DFT results

SevenNet-0 (machine-learned potential) predicts that BaSi (Cmcm, no. 63) (-3% (001) biaxial strain) has a V/N of 31 Å³ per atom. In experiments on unstrained BaSi (Cmcm), the volume is 30.97 Å³/atom (diffraction). DFT-PBEsol gives Cd3SeTe2 (Imm2, no. 44) a V/N of 32 Å³ per atom. PET-OMat-S (machine-learned potential) gives Fe7Co4Ni3 (P4/mmm) (at 4 GPa) a V/N of 11 Å³ per atom. PBE+D3 gives InSn2 (P2, no. 3) a V/N of 28 Å³ per atom. DFT (r2SCAN) gives TlBi (Pm-3m, no. 221) (P = 1 GPa) a V/N of 30 Å³ per atom. DFT-PBEsol gives Ta5P6 (P6_3/mcm, no. 193) (+1.5% (10-10) biaxial strain) a V/N of 17 Å³ per atom. DFT (LDA) gives CoNi3Al8 (P4/mmm, no. 123) a V/N of 14 Å³ per atom. PBE+D3(BJ) predicts that HfSSe (P2/m, no. 10) (uniaxial [001] strain of -1%) has a V/N of 23 Å³ per atom. MACE-MPA-0 (machine-learned potential) predicts that CO2 (P6_422, no. 181) has a V/N of 9 Å³ per atom. Experiment gives CO2 (Pa-3) a volume of 14.82 Å³/atom (150 K, diffraction). DFT (r2SCAN) gives ordered Cs0.5Li1.5S (P-3m1, no. 164) a V/N of 32 Å³ per atom. PET-OMAD-S (machine-learned potential) gives RuCu2Al6 (I4/mmm, no. 139) (+1.5% (001) biaxial strain) a V/N of 16 Å³ per atom. PET-OMAD-S (machine-learned potential) gives In3Ga2AsN6 (P3m1) a V/N of 14 Å³ per atom.